crystal & space group & case & experimental value & theory & remark & result \\
\hline
PbSi3C2Ge2 & Pm & - & - & PET-MAD-S 1.6 (machine-learned potential) & doubtful: it relaxed to a cell whose proportions differ from the given one's by over 8% & shear modulus (Hill average) 34.86 GPa; Young's modulus (Hill average) 92.57 GPa; highest zone-centre vibration of the computed cell 834.2 cm⁻¹; Poisson's ratio (Hill average) 0.328; longitudinal speed of sound in a polycrystal 4.926 km/s; transverse speed of sound in a polycrystal 2.493 km/s \\
hexagonal PbSiC2 & P63mc & - & - & SevenNet-l3i5 (machine-learned potential) & - & volume 14.0 Å³/atom \\
rhombohedral ordered Ba0.5Ca0.5F2(11-20) surface & R-3m & 6.3 Å slab & - & DFT (PBE) & - & mean distance to the nearest neighbour 2.393 Å; distance between the film's outermost nuclei 4.356 Å; shortest distance between two atoms 2.274 Å \\
monoclinic LaTaO4 & P21/c & - & a = 7.701, b = 5.561 Å (monoclinic P21/c, ceramic, powder XRD, on the paper's own axes) & DFT (PBE) & - & lattice constant a 7.764 Å; lattice constant b 5.590 Å; lattice constant c 7.862 Å \\